Computed values

rock-salt RbCl was studied in PBEsol, where its V/N equals 35.0 Å^3/atom. As measured, RbCl (Fm-3m) has a volume of 35.63 Å³/atom (diffraction).
monoclinic Sn4S5Te2Se in #8 was studied in PBEsol, where its mass density equals 5.185 g/cm³, its mean NN distance equals 2.650 Å, its a-axis lattice constant equals 12.71 Å, its b-axis lattice constant equals 7.840 Å, its c equals 7.420 Å and its lattice parameter β (conventional cell) equals 122.9 deg.
The (100) surface of Sc2AlN3 in Cmc21 (10.6 Å film) was studied in PBE, where its electron affinity χ equals 1.21 eV.
Substitutional I on the Se site (ISe) (site 2 of 3) in trigonal Ti2SSe3 in #156 (1 of 12 replaced) was studied in LDA, where its DOS within ~0.4 eV of E_F equals 0.342 states/eV per atom.
A neutral Hf monovacancy (VHf) in cubic TiHf3O8 in #215 (24-atom supercell) was studied in PBEsol, where its net magnetic moment of the simulation cell (spin only) equals 4 Bohr magnetons and its maximum spin magnetic moment on a single atom equals 0.460 Bohr magnetons.
Within PBE, the (100) surface of In2GaSb3 in I-4m2 (4.6 Å film) is found to have an E_vac − E_VBM of 4.76 eV.
Within rev-vdW-DF2, NiGa2S4 in P-3m1 (remark: doubtful: the smearing may have much effect on the result) is found to have a DOS within ~0.2 eV of E_F of 0.366 states/eV per atom, a near-E_F spin polarization of -19.92 % and a maximum spin magnetic moment on a single atom of 1.124 Bohr magnetons.
The (010) surface of monoclinic ZnHg3Se2Te2 in #8 (film 4.4 angstroms in thickness) was studied in r2SCAN+rVV10 (remark: doubtful: it includes the strain energy of another functional's geometry), where its E_surf equals 0.25 J m⁻².
A neutral Se monovacancy (VSe) in pyrite-type ZnSe2 (24-atom supercell) was studied in PBEsol, where its average outward relaxation of the first-neighbor shell around the defect equals 0.072 Å and its largest displacement of a host atom equals 0.256 Å.
orthorhombic Zr in #63 was studied in PBEsol, where its DOS within ~0.4 eV of E_F equals 1.129 states/eV per atom.
Within MACE-MPA-0 (machine-learned potential), cubic GaCd2Na in #216 is found to have a formation energy of -0.05 eV/atom.
Within PBE+D3(BJ), a sheet of InGaSe2 in P63mc (1 layer) (remark: doubtful) is found to have an electron affinity χ of 4.24 eV.
A sheet of orthorhombic BN in #42 (thickness of 3 layers) was studied in LDA, where its cleaving energy equals 0.32 J m⁻².
Within PBEsol, the (0001) surface of trigonal Rh3Si2 in #164 (film 10.1 angstroms in thickness) is found to have a DOS within ~0.2 eV of E_F of 0.543 states/eV per atom.
Within PBEsol, orthorhombic Al2InN3 in #36 is found to have a formation energy of -0.97 eV/atom.
Within PBE0@PBE, the (110) surface of zircon-type HfSiO4 (film 11.7 angstroms in thickness) is found to have an electron affinity χ of 2.53 eV.
Si2CGe in P3m1 was studied in PBEsol, where its a-axis lattice constant equals 3.383 Å and its c equals 18.02 Å.
Within PBE, the (10-10) surface of rhombohedral Al3Ba3SiGe2 in #155 (film 4.4 angstroms in thickness) (remark: doubtful) is found to have a DOS within ~0.2 eV of E_F of 0.357 states/eV per atom.
Within PET-OMat-S (machine-learned potential), cubic Co4Fe4V3MnSi4 in #215 is found to have a V/N of 11.2 Å^3/atom.
A neutral W vacancy in WMo3N4 in P-3m1 (32-atom cell, from the pure elements) was studied in PET-OMat-S (machine-learned potential), where its E_f equals -0.67 eV.
Within MACE-MPA-0 (machine-learned potential), rhombohedral Al5PAs4 in #160 is found to have a C44 of 32.41 GPa, a Hill-averaged Poisson ratio of 0.315, a calculated Vickers hardness (empirical relation) of 5.534 GPa, a speed of sound (longitudinal, polycrystalline) of 6.331 km s⁻¹, a polycrystalline shear wave velocity of 3.288 km s⁻¹ and a Debye temperature Θ_D from the average sound velocity of 386.3 K.
Neutral interstitial H (H_i) in spinel Hf3N4 (28-atom cell, N-rich growth conditions) was studied in PET-MAD-S 1.6+D3(BJ) (machine-learned potential), where its E_f equals 1.28 eV.
The (11-20) surface of rhombohedral CdCaF4 in #166 (film 3.8 angstroms in thickness) was studied in HSE06@PBE, where its calculated E_g^dir equals 6.600 eV.
A neutral O monovacancy (VO) (next to 3 Sc and 1 Zn) in rhombohedral GaZnScO4 in #160 (28-atom supercell) was studied in LDA, where its average outward relaxation of the first-neighbor shell around the defect equals -0.067 Å and its largest displacement of a host atom equals 0.428 Å.
tetragonal Nb3B2 in #127 was studied in PBEsol, where its V/N equals 12.4 Å^3/atom.
Within PET-OMat-S (machine-learned potential), substitutional Bi on the Sn site (BiSn) in tetragonal SnSi2Ge3 in #119 (1 of 5 replaced) is found to have a ΔE_sub of 0.76 eV.
tetragonal Co3Fe2 in #139 was studied in rSCAN, where its DOS within ~0.4 eV of E_F equals 0.458 states/eV per atom, its near-E_F spin polarization equals -40.37 % and its maximum spin magnetic moment on a single atom equals 2.957 Bohr magnetons.
Within LDA, substitutional Zr on the Y site (ZrY) in orthorhombic Ru3YB2 in #65 (doped at 1 in 6, biaxially strained by -1.6% in the (10-10) plane) is found to have a DOS within ~0.4 eV of E_F of 0.631 states/eV per atom.
The (010) surface of orthorhombic Pb3S2Se in #71 (film 6.0 angstroms in thickness) was studied in PBEsol, where its E_surf equals 0.18 J m⁻².
Within PBE+D3(BJ), a neutral S monovacancy (VS) (site 1 of 5) in trigonal Sn3S5Se in #156 (supercell size: 36 atoms, reference: pure elements) (remark: doubtful) is found to have an E_f of 1.85 eV.
Within MACE-MPA-0 (machine-learned potential), orthorhombic RuCo3Nb2Ti2 in #69 (remark: doubtful: it relaxed to a cell whose proportions differ from the given one's by over 8%) is found to have a formation energy of -0.25 eV/atom.
Within AM05, HfTi2ZrO8 in Amm2 is found to have a calculated bandgap of 2.37 eV.